[rev-vdW-DF2] PdSeS in #29, -2% equibiaxial strain in (001): lattice parameter a = 5.663 angstrom, b-axis length = 5.571 angstrom, cell length c = 7.736 angstrom, mass density = 5.918 g/cm³, mean nearest-neighbour distance = 2.289 angstrom, minimum distance from Se to its nearest neighbors = 2.269 angstrom
[DFT-PBE] wurtzite GaP in P63mc, -1.5% biaxial strain in the (0001) plane: lattice parameter a = 3.825 angstrom, cell length c = 6.433 angstrom, mass density = 4.104 g/cm³, mean nearest-neighbour distance = 2.358 angstrom, minimum distance from Ga to its nearest neighbors = 2.358 angstrom, maximum first-shell Ga–neighbour separation r_max = 2.388 angstrom [lab value: GaP (P63mc): a = 3.839, c = 6.34 Å (nanostructure, powder X-ray diffraction); unstrained GaP (F-43m): density = 4.13 g/cm³ (theoretical density)]
[DFT-PBEsol] Cu2BaAs2 in #139, under an applied pressure of 20 GPa: lattice parameter a = 4.136 angstrom, cell length c = 9.538 angstrom, mass density = 8.432 g/cm³, mean nearest-neighbour distance = 2.527 angstrom, average of the 4 shortest interatomic distances from the Cu site = 2.370 angstrom
[DFT-PBEsol] ScBiO3 in #161, -0.5% equibiaxial strain in (0001): lattice parameter a = 5.680 angstrom, cell length c = 14.37 angstrom, mass density = 7.494 g/cm³, mean nearest-neighbour distance = 2.101 angstrom, maximum first-shell Bi–neighbour separation r_max = 2.455 angstrom, out-of-plane strain ε_⊥ for the (0001) orientation = 0.460 %
[DFT-PBEsol] Ni3PdFe2Mn2 in #99, ε_[001] = -0.75%, uniaxial: lattice parameter a = 2.641 angstrom, cell length c = 13.62 angstrom, mass density = 8.815 g/cm³, mean nearest-neighbour distance = 2.496 angstrom, minimum distance from Fe to its nearest neighbors = 2.462 angstrom, maximum first-shell Fe–neighbour separation r_max = 2.641 angstrom
[DFT-PBEsol] Ni4MgGe in P-6m2, at 10 GPa: lattice parameter a = 3.977 angstrom, cell length c = 4.871 angstrom, mass density = 8.254 g/cm³, mean nearest-neighbour distance = 2.334 angstrom, minimum distance from Mg to its nearest neighbors = 2.296 angstrom, maximum first-shell Mg–neighbour separation r_max = 2.605 angstrom
[PBE+D3(BJ)] ordered GaSe0.75S0.25 in #156: lattice parameter a = 3.737 angstrom, cell length c = 15.86 angstrom, mass density = 4.745 g/cm³, mean nearest-neighbour distance = 2.445 angstrom
[DFT-PBE] HfZr3O8 in Amm2, -4.5% uniaxial strain along [001]: lattice parameter a = 3.633 angstrom, b-axis length = 7.263 angstrom, cell length c = 10.06 angstrom, mass density = 7.257 g/cm³, mean nearest-neighbour distance = 2.093 angstrom, minimum distance from Hf to its nearest neighbors = 2.085 angstrom
[PBE+U] Cd4FeGaO7 in P63/mmc: lattice parameter a = 3.443 angstrom, cell length c = 36.42 angstrom
[PBE+D3(BJ)] TaHfVSe6 in #156: lattice parameter a = 3.516 angstrom, cell length c = 17.96 angstrom, mass density = 7.634 g/cm³, mean nearest-neighbour distance = 2.585 angstrom, minimum distance from Se to its nearest neighbors = 2.514 angstrom, maximum first-shell Se–neighbour separation r_max = 2.636 angstrom
[DFT-PBE] AlGaPSb in #160, +2% equibiaxial strain in (0001): lattice parameter a = 4.216 angstrom, cell length c = 20.21 angstrom, mass density = 3.995 g/cm³, mean nearest-neighbour distance = 2.486 angstrom, minimum distance from Sb to its nearest neighbors = 2.626 angstrom, maximum first-shell Sb–neighbour separation r_max = 2.693 angstrom
[DFT-PBE] Pb2ZrTiO6 in P4mm: lattice parameter a = 5.666 angstrom, mass density = 7.582 g/cm³, mean nearest-neighbour distance = 2.045 angstrom
[DFT-PBE] AlMn6BSb in #174, (0001)-layered antiferromagnetic order: lattice parameter a = 6.624 angstrom, cell length c = 2.983 angstrom, mass density = 7.166 g/cm³, mean nearest-neighbour distance = 2.312 angstrom
[DFT-PBEsol] WSnO4 in Pnna, +1% biaxial strain in the (100) plane: lattice parameter a = 5.548 angstrom, b-axis length = 11.86 angstrom, cell length c = 5.031 angstrom, mass density = 7.353 g/cm³, mean nearest-neighbour distance = 1.916 angstrom, minimum distance from Sn to its nearest neighbors = 2.198 angstrom [lab value: WSnO4 (Pnna): a = 5.627, b = 11.649, c = 4.997 Å (diffraction, on the paper's own axes)]
[DFT-r2SCAN] HfTi2VSi4 in Pmmm: lattice parameter a = 3.595 angstrom, b-axis length = 4.369 angstrom, cell length c = 7.522 angstrom, mass density = 6.149 g/cm³, mean nearest-neighbour distance = 2.570 angstrom
[DFT-PBEsol] spinel Ga2CdO4: lattice parameter a = 8.637 angstrom, mass density = 6.513 g/cm³, mean nearest-neighbour distance = 2.034 angstrom, minimum distance from Ga to its nearest neighbors = 2.016 angstrom, maximum first-shell Ga–neighbour separation r_max = 2.016 angstrom [lab value: a = 8.605 Å (spinel), density = 6.62 g/cm³ (spinel, X-ray density)]
[DFT-PBE] cementite (Fe3C) in #62, ε_[001] = -1%, uniaxial: lattice parameter a = 5.067 angstrom, b-axis length = 6.767 angstrom, cell length c = 4.457 angstrom, mass density = 7.804 g/cm³, mean nearest-neighbour distance = 1.982 angstrom, minimum distance from C to its nearest neighbors = 1.966 angstrom [lab value: Fe3C (Pnma): a = 5.084, b = 6.748, c = 4.515 Å (200 K, diffraction, on the paper's own axes); unstrained Fe3C (cementite, Pnma): density = 7.66 g/cm³ (specific gravity, phase in cast iron)]
[DFT-r2SCAN] cubic perovskite FeBaO3: lattice parameter a = 3.941 angstrom, mass density = 6.542 g/cm³, mean nearest-neighbour distance = 2.134 angstrom [lab value: a = 3.97 Å (cubic perovskite, powder); FeBaO3 (perovskite type): density = 6.303 g/cm³ (X-ray cell volume)]
[DFT-r2SCAN] GaAl2As3 in P3m1: lattice parameter a = 4.013 angstrom, cell length c = 19.64 angstrom, mass density = 4.224 g/cm³, mean nearest-neighbour distance = 2.455 angstrom, minimum distance from Ga to its nearest neighbors = 2.456 angstrom, maximum first-shell Ga–neighbour separation r_max = 2.460 angstrom
[PBE+D3(BJ)] W3MoSe8 in Imm2, -3% biaxial strain in the (010) plane: lattice parameter a = 3.182 angstrom, b-axis length = 25.85 angstrom, cell length c = 5.512 angstrom, mass density = 9.370 g/cm³, mean nearest-neighbour distance = 2.517 angstrom, minimum distance from Mo to its nearest neighbors = 2.512 angstrom
[DFT-PBE] PdCo4 in #63, ε_[100] = -1.5%, uniaxial: lattice parameter a = 12.93 angstrom, b-axis length = 4.436 angstrom, cell length c = 4.128 angstrom, mass density = 9.597 g/cm³, mean nearest-neighbour distance = 2.432 angstrom, minimum distance from Co to its nearest neighbors = 2.398 angstrom
[DFT-r2SCAN] AgLa3SiS7 in #173: lattice parameter a = 10.49 angstrom, cell length c = 5.816 angstrom, mass density = 4.660 g/cm³, mean nearest-neighbour distance = 2.430 angstrom, minimum distance from S to its nearest neighbors = 2.101 angstrom, maximum first-shell S–neighbour separation r_max = 2.445 angstrom [lab value: a = 10.39 Å (hexagonal)]
[DFT-PBE] SnCdO3 in #155, +3% equibiaxial strain in (11-20): lattice parameter a = 5.739 angstrom, cell length c = 15.07 angstrom, mass density = 6.678 g/cm³, mean nearest-neighbour distance = 2.143 angstrom, minimum distance from Cd to its nearest neighbors = 2.225 angstrom, maximum first-shell Cd–neighbour separation r_max = 2.648 angstrom [lab value: unstrained SnCdO3 (perovskite type, Pnma): density = 7.615 g/cm³ (X-ray cell volume)]
[DFT-PBE] polar orthorhombic HfO2 in #29, ε_[100] = -0.5%, uniaxial: lattice parameter a = 5.241 angstrom, b-axis length = 5.055 angstrom, cell length c = 5.083 angstrom, mass density = 10.38 g/cm³, mean nearest-neighbour distance = 2.068 angstrom, minimum distance from Hf to its nearest neighbors = 2.040 angstrom [lab value: unstrained HfO2 (phase not stated): density = 10.2 g/cm³]
[DFT-r2SCAN] In4Ga3As3Sb4 in Cm, at 4.5 GPa: lattice parameter a = 18.61 angstrom, b-axis length = 4.278 angstrom, cell length c = 10.42 angstrom, mass density = 5.965 g/cm³, mean nearest-neighbour distance = 2.543 angstrom, minimum distance from In to its nearest neighbors = 2.586 angstrom
[PBE+D3(BJ)] NbMoS4 in P-6m2, +0.75% uniaxial strain along [11-20]: lattice parameter a = 3.225 angstrom, cell length c = 11.94 angstrom, mass density = 4.873 g/cm³, mean nearest-neighbour distance = 2.429 angstrom, minimum distance from Nb to its nearest neighbors = 2.447 angstrom, maximum first-shell Nb–neighbour separation r_max = 2.452 angstrom
[DFT-PBEsol] alpha-quartz BeF2 in #152, -0.75% equibiaxial strain in (0001): lattice parameter a = 4.709 angstrom, cell length c = 5.202 angstrom, mass density = 2.345 g/cm³, mean nearest-neighbour distance = 1.551 angstrom, minimum distance from Be to its nearest neighbors = 1.551 angstrom, maximum first-shell Be–neighbour separation r_max = 1.556 angstrom [lab value: unstrained BeF2 (amorphous, glass): density = 1.99 g/cm³; unstrained BeF2 (α-quartz type, P3221): a = 4.733, c = 5.179 Å]
[DFT (LDA)] InScZnO4 in R3m, at 12 GPa: lattice parameter a = 3.315 angstrom, cell length c = 25.35 angstrom, mass density = 5.970 g/cm³, mean nearest-neighbour distance = 1.967 angstrom, minimum distance from Zn to its nearest neighbors = 1.907 angstrom, maximum first-shell Zn–neighbour separation r_max = 1.966 angstrom
[PBE+U] NiBa2SeO6 in #225: lattice parameter a = 8.029 angstrom
[r2SCAN+D3(BJ)] ZnSn2CdO4 in #44, under an applied pressure of 3 GPa: lattice parameter a = 5.389 angstrom, b-axis length = 5.571 angstrom, cell length c = 8.130 angstrom, mass density = 6.521 g/cm³, mean nearest-neighbour distance = 2.079 angstrom, minimum distance from Zn to its nearest neighbors = 2.010 angstrom
[DFT-PBEsol] In2Sc2YN5 in #160, -1% equibiaxial strain in (0001): lattice parameter a = 3.261 angstrom, cell length c = 39.64 angstrom, mass density = 6.527 g/cm³, mean nearest-neighbour distance = 2.278 angstrom, minimum distance from Sc to its nearest neighbors = 2.238 angstrom, maximum first-shell Sc–neighbour separation r_max = 2.286 angstrom
[DFT-r2SCAN] ordered InP0.6As0.4 in #8: lattice parameter a = 14.04 angstrom, b-axis length = 4.235 angstrom, cell length c = 10.37 angstrom, mass density = 5.059 g/cm³, mean nearest-neighbour distance = 2.575 angstrom, interaxial angle β in the conventional cell = 119.5 °